MnSnPb (Ima2)
functional: HSE06 hybrid DFT
calculated band-gap energy: 0.0 eV

SrZrSe$_{3}$ (strontium zirconium selenide) (Pnma), -1% axial strain in the [001] direction
functional: HSE06 hybrid DFT
calculated band-gap energy: 0.9 eV

PbVS$_{3}$ (Cmc2$_{1}$), ferromagnetic configuration
functional: HSE06 hybrid DFT
calculated band-gap energy: 1.4 eV

MgGeP$_{2}$ (magnesium germanium diphosphide) (I$\bar{4}$2d), biaxially strained by +3% in the (001) plane
functional: HSE12
calculated band-gap energy: 2.1 eV
experimental value: unstrained MgGeP2 (sphalerite, F-43m): band gap 2.0 eV

Fe$_{7}$Sn (I4/mmm)
functional: HSE03
calculated band-gap energy: 0.0 eV

NbSnS$_{2}$Se$_{2}$ (P$\bar{3}$m1)
functional: mBEEF
calculated band-gap energy: 0.0 eV

MnHfF$_{6}$ (Fm$\bar{3}$m), UUDD spin arrangement
functional: GGA-PBEsol
calculated band-gap energy: 2.6 eV

Na$_{2}$HgSnS$_{2}$Te$_{2}$ (Fmm2), +1.5% axial strain in the [001] direction
functional: HSEsol
calculated band-gap energy: 0.6 eV

AuCu$_{2}$Al (F$\bar{4}$3m)
functional: TM
calculated band-gap energy: 0.0 eV

Ba3SSe2 (P-3m1), +1% biaxial strain in the (11-20) plane
functional: HSE06 hybrid DFT
calculated band-gap energy: 2.9 eV

HfMo$_{3}$S$_{6}$Te$_{2}$ (P3m1)
functional: DFT-LDA
calculated band-gap energy: 0.0 eV

ordered Sc$_{0.25}$In$_{0.25}$Al$_{0.5}$N (P4/mmm)
functional: r2SCAN meta-GGA
calculated band-gap energy: 2.2 eV

double perovskite Ba2YSbO6 (Fm-3m)
functional: evGW0@r2SCAN
calculated band-gap energy: 6.4 eV

CaPb$_{2}$Te$_{3}$ (Immm), +1% axial strain in the [010] direction
functional: WC
calculated band-gap energy: 1.0 eV

orthorhombic Ti2I5Br (Amm2, orthorhombic), +3% biaxial strain in the (001) plane
functional: HSE06+D3
calculated band-gap energy: 1.6 eV

ordered Ba$_{0.5}$Sr$_{0.5}$FeO$_{3}$ (P4/mmm), FM configuration
functional: HSE06 hybrid DFT
calculated band-gap energy: 0.0 eV

Ag$_{2}$CaSnO$_{4}$ (P2/m), constrained to the K$_{2}$CaSnO$_{4}$ lattice
functional: HSE06 hybrid DFT
calculated band-gap energy: 1.0 eV

Ta$_{3}$Nb$_{2}$CrC$_{6}$ (P3m1), -4.5% axial strain in the [1$\bar{1}$00] direction
functional: r2SCAN meta-GGA
calculated band-gap energy: 0.0 eV

C$_{20}$H$_{18}$ (C2)
functional: HSE06+D3
calculated band-gap energy: 3.9 eV

ordered Rb$_{0.5}$K$_{0.5}$Br$_{0.5}$I$_{0.5}$ (P4/mmm), under biaxial strain of +1.6% in the (110) plane, other dimensions fixed
functional: PBE0@PBE
calculated band-gap energy: 5.8 eV

YPd$_{4}$Cu$_{2}$Si (R$\bar{3}$m)
functional: HSE06 hybrid DFT
calculated band-gap energy: 0.0 eV

Fe$_{2}$TlTe$_{3}$ (Cmcm), FM configuration
functional: HSEsol
calculated band-gap energy: 0.0 eV

α-Zn3P2 (P42/nmc)
functional: PBE0@PBE
calculated band-gap energy: 1.8 eV
experimental value: band gap 1.5 eV (300 K, direct)

cubic Na3AuTe2 (I4132), +1.2% uniaxial strain along [111]
functional: HSE06 hybrid DFT
calculated band-gap energy: 2.9 eV

NaAl2S3I (Cm), on the lattice of AgAl2S3I
functional: DD-RSH-CAM
calculated band-gap energy: 4.2 eV

Al$_{7}$As$_{4}$Sb$_{3}$ (R3), +2.4% [0001] uniaxial strain, lateral dimensions fixed
functional: DD-RSH-CAM
calculated band-gap energy: 1.9 eV
experimental value: Al7As4Sb3 (alloy, F-43m): band gap 1.64 eV (film, photocurrent spectrum)

PbMoF$_{6}$ (P312)
functional: r2SCAN meta-GGA
calculated band-gap energy: 0.4 eV

SrPb$_{3}$Po$_{4}$ (Pm$\bar{3}$m)
functional: HSE06 hybrid DFT
calculated band-gap energy: 0.8 eV

AuInSb (I4mm)
functional: HSE03
calculated band-gap energy: 0.0 eV

Ag4CuAl5 (P4/mmm)
functional: BLYP
calculated band-gap energy: 0.0 eV

ordered Hf$_{0.2}$Ti$_{0.8}$S$_{2}$ (P$\bar{3}$m1), under biaxial strain of +3% in the (0001) plane, other dimensions fixed
functional: MS-PBEl
calculated band-gap energy: 0.4 eV

awaruite (Ni$_{3}$Fe), biaxially strained by +1.5% in the (111) plane
functional: rMS-RPBEl
calculated band-gap energy: 0.0 eV